TaW2Cu (F-43m) by PBE+SOC -> volume per atom 16 Å³/atom
Ca2Ge (No. 225) by PET-OMAD-S (machine-learned potential) -> volume per atom 30 Å³/atom; vs measured: Ca2Ge (P63mc): volume 31.39 Å³/atom (diffraction)
beta1-Ni3Si, at 6 GPa by r2SCAN -> volume per atom 10 Å³/atom
CrB-type NiB by PBEsol -> volume per atom 8 Å³/atom; vs measured: volume 8.02 Å³/atom (diffraction)
ordered Ga0.5Al0.5N (No. 166), +1% biaxial strain in the (11-20) plane by PET-OMat-S (machine-learned potential) -> volume per atom 9 Å³/atom
gamma-MoC, at 5 GPa by PBEsol -> volume per atom 10 Å³/atom
ferroelectric NaNO2, -1% biaxial strain in the (010) plane by r2SCAN -> volume per atom 13 Å³/atom; vs measured: unstrained NaNO2 (Imm2): volume 13.83 Å³/atom (diffraction)
AlRh3Y (No. 221) by PBEsol -> volume per atom 18 Å³/atom